First-principles data

orthorhombic ZnMg2O3 (space group Cmc21) was studied in r2SCAN, where its theoretical E_gap equals 3.18 eV.

Within HSE06, tetragonal HgSiSb2 (space group I-42d) (remark: without spin-orbit coupling) is found to have a theoretical E_gap of 0.10 eV.

orthorhombic Ga4NiMg (space group Cmcm) was studied in r2SCAN, where its theoretical E_gap equals 0.00 eV.

Within HSE06, tetragonal In3AgSb2Te2 (space group P-4m2) is found to have a theoretical E_gap of 0.45 eV.

tetragonal GaMg2AgTe4 (space group I-42m) was studied in DD-r2SCANH with spin-orbit coupling, where its theoretical E_gap equals 2.32 eV.

Experimentally, GeSe (Pnma) has a band gap of 1.14 eV (orthorhombic, single crystal). alpha-germanium(II) selenide was studied in HSE06 with spin-orbit coupling, where its theoretical E_gap equals 1.33 eV.

tetragonal Pb2OSe (space group P4/nmm) was studied in r2SCAN, where its theoretical E_gap equals 0.95 eV.

Within G0W0 with spin-orbit coupling, monoclinic InYS3 (space group P21/m) is found to have a theoretical E_gap of 3.51 eV.

rhombohedral ordered Mg0.8Hg0.2Se (space group R3m) was studied in HSE06, where its theoretical E_gap equals 1.69 eV.

BaCa2O3 (space group P-3m1) was studied in DD-RSH-CAM with spin-orbit coupling, where its theoretical E_gap equals 5.21 eV.

Within HSE06, tetragonal praseodymium orthoarsenate (PrAsO4) (space group I41/amd) (remark: 4f levels left out) is found to have a theoretical E_gap of 6.07 eV.

Within HSE06+D3, orthorhombic SbAsSe3 (space group Pnma) is found to have a theoretical E_gap of 1.29 eV.

monoclinic Nb2Sn3CdO9 (space group Cm) was studied in G0W0 with spin-orbit coupling, where its theoretical E_gap equals 3.52 eV.

BiAlTeCl4 (space group I-4) was studied in HSE06, where its theoretical E_gap equals 2.85 eV.

Within r2SCAN0, monoclinic MoLuO4 (space group P2/c) is found to have a theoretical E_gap of 2.73 eV.

As measured, Cd4ZnTe5 (alloy, F-43m) has a band gap of 1.57 eV (300 K, optical transmission cut-on). Cd4ZnTe5 (space group R3m) was studied in HSE06, where its theoretical E_gap equals 1.53 eV.

Within HSE06, monoclinic AuAgS (space group P21/m) is found to have a theoretical E_gap of 1.08 eV.

Within HSE06, rhombohedral Sn3As2Te2S4 (space group R-3m) is found to have a theoretical E_gap of 0.23 eV.

In the lab, Sn3(PO4)F3 (R3) shows an optical gap of 4.31 eV (at room temperature, by diffuse reflectance, on a powder). Sn3(PO4)F3 (space group R3) was studied in HSE06, where its theoretical E_gap equals 4.92 eV.

SrTb2O4 (space group Pnma) was studied in an optimally tuned hybrid (remark: 4f levels left out), where its theoretical E_gap equals 6.00 eV.

orthorhombic strontium zirconium selenide (SrZrSe3) (space group Pnma) was studied in r2SCANh, where its theoretical E_gap equals 0.96 eV.

Within HSE06, monoclinic GeBr2F2 (space group C2/c) is found to have a theoretical E_gap of 4.84 eV.

Experiment gives ZnS (P63mc) a band gap of 3.91 eV (2H, 2 K, gap at Gamma). wurtzite zinc(II) sulfide was studied in an optimally tuned hybrid with spin-orbit coupling, where its theoretical E_gap equals 4.06 eV.

Within G0W0 with spin-orbit coupling, rhombohedral SrZrB2O6 (space group R-3) is found to have a theoretical E_gap of 7.70 eV.